First-principles data

Within r2SCAN+rVV10, tetragonal Co<sub>2</sub>MgMn [P4/mmm] (-0.75% biaxial strain in the (001) plane) is found to have a density of states within about 0.2 eV of the Fermi level of 0.791 states/eV per atom, a mean Fermi velocity of 2.507 10⁵ m/s, a spin polarisation near the Fermi level of -5.57 %, a largest spin moment on one atom of 2.529 μB, an energy relative to the unstrained cell of 0.904 meV/atom and a mean in-plane stress, positive in tension of -1.801 GPa. monoclinic ordered Sc<sub>0.5</sub>Al<sub>0.5</sub>N [Cm] (on the lattice of ScGaN2) was studied in HSE06, where its mean distance to the nearest neighbour equals 1.963 Å and its mean distance from the Al site to its 4 nearest neighbours equals 1.962 Å. hexagonal AsPdY [P6<sub>3</sub>mc] was studied in optB88-vdW, where its formation energy equals -1.2 eV per atom. Within r2SCAN, rhombohedral CdO<sub>3</sub>Sn [R-3c] is found to have a hole mass (harmonic mean over directions) of 2.107 m_e and an energy relative to the R-3 structure of 24.44 meV/atom. Experiment gives Cu2MgS4Si (Pmn21) a volume of 18.83 Å³/atom (293 K, diffraction). monoclinic Cu<sub>2</sub>MgS<sub>4</sub>Si [Pc] was studied in PET-OMat-S (machine-learned potential), where its volume equals 19 Å³ per atom. Measurements on BiCuOSe (P4/nmm) find a thermal conductivity of 0.9 W/(m K) (298 K, total, undoped), a thermal conductivity of 0.6 W/(m K) (polycrystal, 298 K, lattice part, undoped) and a thermal conductivity of 0.52 W/(m K) (298 K, lattice part, undoped, electronic part subtracted via Wiedemann-Franz). Within PET-OMAD-S (machine-learned potential), tetragonal BiCuOSe [P4/nmm] is found to have a mean lattice thermal conductivity at 300 K of 1.502 W/(m K), a lattice thermal conductivity across the c axis at 300 K of 1.955 W/(m K), a lattice thermal conductivity along the c axis at 300 K of 0.598 W/(m K) and a mean lattice thermal conductivity at 300 K with a single isotope of each element of 1.504 W/(m K). monoclinic ordered Mg<sub>0.5</sub>Hg<sub>0.5</sub>S [C2/m] was studied in PBEsol, where its mean electron effective mass equals 0.43 electron masses. hexagonal BCa<sub>3</sub>O<sub>3</sub>Sb [P6<sub>3</sub>/mmc] was studied in SCAN+rVV10, where its theoretical smallest direct gap equals 2.774 eV.